{"formula": "Ba₂SbI", "sg": "R3̄m", "xc": "optB86b-vdW", "volume per atom [Å^3/atom]": 45}
{"formula": "Ni-Cu-Be compound Ni₆CuBe₂", "sg": "Immm", "xc": "r2SCAN meta-GGA", "G [GPa]": 69, "elastic modulus [GPa]": 187}
{"formula": "Tl3ScO3", "sg": "P21/m", "xc": "r²SCAN+rVV10", "ΔH_f [eV per atom]": -1.8}
{"formula": "Sr-Ag-Ga compound Sr₂Ag₉Ga₈", "sg": "R3̄m", "xc": "r2SCAN meta-GGA", "ΔH_f [eV per atom]": -0.2}
{"formula": "GeSi₂O₆", "sg": "I4̄2m", "xc": "DFT (PBE)", "ΔH_f [eV per atom]": -2.4}
{"formula": "CuCl", "sg": "Pa-3", "xc": "r²SCAN+rVV10", "net spin moment [μ_B/atom]": 0.0}
{"formula": "ordered CsSnI₀.₅Br₂.₅", "sg": "P4/mbm", "xc": "r²SCAN+rVV10", "theoretical electronic band gap [eV]": 0.6, "experiment": "CsSnI0.5Br2.5 (alloy, Pm-3m): band gap 1.71 eV (diffuse reflectance)"}
{"formula": "NbNiSi (niobium nickel silicide)", "sg": "Pnma", "xc": "r2SCAN meta-GGA", "ΔH_f [eV per atom]": -0.8}
{"formula": "BiSnSbO6", "sg": "P312", "xc": "r2SCAN meta-GGA", "ρ [g/cm³]": 7.34, "energy above the convex hull of competing phases [meV atom⁻¹]": 30, "cohesive energy per atom [eV per atom]": 4.40}
{"formula": "Mn₇V₂O₁₀ (manganese vanadium oxide)", "sg": "P1̄", "xc": "r²SCAN+U", "remark": "the magnetic order is undecided", "net spin moment [μ_B/atom]": 0.3}
{"formula": "GaNbO₄ (gallium niobium oxide)", "sg": "I4₁md", "xc": "GW (G₀W₀@r²SCAN)", "theoretical electronic band gap [eV]": 3.7}
{"formula": "UNBr", "sg": "P6₃/mmc", "xc": "r²SCAN+rVV10", "ρ [g/cm³]": 9.11, "energy above the convex hull of competing phases [meV atom⁻¹]": 335, "cohesive energy per atom [eV per atom]": 5.59}
{"formula": "FeVO₄ (iron vanadium oxide)", "sg": "F4̄3m", "xc": "PBE+U", "volume per atom [Å^3/atom]": 24, "experiment": "FeVO4 (Cmcm): volume 11.86 Å³/atom (diffraction)"}
{"formula": "K₂BeSnTe₄ (potassium beryllium tin telluride)", "sg": "I4̄2m", "xc": "r2SCAN meta-GGA", "ρ [g/cm³]": 4.55, "energy above the convex hull of competing phases [meV atom⁻¹]": 29, "cohesive energy per atom [eV per atom]": 2.95}
{"formula": "MnPdSi (manganese palladium silicide)", "sg": "P6̄2m", "xc": "DFT (PBE)", "net spin moment [μ_B/atom]": 1.0}
{"formula": "Cs2PbF6", "sg": "Fm-3m", "xc": "an optimally tuned hybrid (PBE-based, with a spin-orbit correction)", "theoretical E_g,dir − E_g,fund (OT hybrid functional) [eV]": 0.00}
{"formula": "Li-Ir compound LiIr", "sg": "P6̄m2", "xc": "r2SCAN meta-GGA", "theoretical electronic band gap [eV]": 0.0}
{"formula": "CaB₂ (calcium boride)", "sg": "P6/mmm", "case": "no spin", "xc": "r2SCAN meta-GGA", "theoretical electronic band gap [eV]": 0.0}
{"formula": "ZrICl", "sg": "P21/m", "xc": "a learned potential, on a structure that the potential relaxed and DFT didn't", "V_MLIP (MLIP-relaxed geometry, not DFT-relaxed) [Å^3/atom]": 26.42, "formation energy from a machine-learning potential on its own relaxed structure without DFT relaxation [eV per atom]": -1.411, "ΔE_MLIP vs. competing phases (MLIP-relaxed, not DFT-relaxed) [meV atom⁻¹]": 76}
{"formula": "NiPdH (nickel palladium hydride)", "sg": "P4/mmm", "case": "double counting: fixed, kelvin: 600", "xc": "PBEsol+DMFT at 600 K with a fixed double counting, paramagnetic", "DMFT-calculated electronic gap of the paramagnet [eV]": 0.0, "m*/m_band (DMFT)": 3.6, "electronic specific heat coefficient γ per formula unit from dynamical mean-field theory [mJ/(mol K²)]": 22.2, "largest screened local moment along one axis from paramagnetic DMFT [μB]": 0.6, "maximum DMFT instantaneous local moment √⟨m_z²⟩ [μB]": 1.03}
{"formula": "CuFeCl₄ (copper iron chloride)", "sg": "C2/c", "xc": "r²SCAN+U", "ΔH_f [eV per atom]": -0.9}
{"formula": "NaScO₂ (sodium scandium oxide)", "sg": "Fd3̄m", "xc": "r2SCAN meta-GGA", "volume per atom [Å^3/atom]": 11, "experiment": "NaScO2 (R-3m): volume 11.77 Å³/atom (diffraction)"}
{"formula": "Zr₂Ti₃ZnSb₃ (zirconium titanium zinc antimonide)", "sg": "P6₃/mcm", "xc": "DFT (PBE)", "ΔH_f [eV per atom]": -0.6}
{"formula": "CrSnSbO6", "sg": "P42nm", "xc": "a test of r²SCAN+U's magnetic order (no splitting calculated)", "mean AM spin splitting at the HSE06 level [eV]": 0.000}
{"formula": "TaCoB (tantalum cobalt boride)", "sg": "P6̄2m", "xc": "DFT (PBE)", "ρ [g/cm³]": 12.62, "energy above the convex hull of competing phases [meV atom⁻¹]": 12, "cohesive energy per atom [eV per atom]": 7.08, "electronic density of states at the Fermi level N(E_F) [per eV per atom]": 0.60}
{"formula": "NaC₈ (sodium carbide)", "sg": "P2/m", "xc": "r²SCAN+rVV10", "ΔH_f [eV per atom]": 0.0}
{"formula": "Gd2CSe", "sg": "R-3m", "xc": "DFT (PBE)", "volume per atom [Å^3/atom]": 21}
{"formula": "NaAuF2", "sg": "R-3m", "xc": "r²SCAN+rVV10", "ρ [g/cm³]": 7.40, "energy above the convex hull of competing phases [meV atom⁻¹]": 72, "cohesive energy per atom [eV per atom]": 3.57}
{"formula": "Cs₃Cr₂Cl₉ (cesium chromium chloride)", "sg": "R3m", "xc": "r²SCAN+U", "volume per atom [Å^3/atom]": 29, "experiment": "Cs3Cr2Cl9 (P63/mmc): volume 28.91 Å³/atom (diffraction)"}
{"formula": "Ca₂C₃ (calcium carbide)", "sg": "C2/m", "xc": "r2SCAN meta-GGA", "theoretical electronic band gap [eV]": 1.3}
{"formula": "Na2PO3", "sg": "C2/m", "xc": "HSE06 hybrid DFT", "theoretical direct band gap [eV]": 6.64}
{"formula": "MgV(BO3)2", "sg": "R-3", "xc": "r²SCAN+U", "G [GPa]": 86, "elastic modulus [GPa]": 220}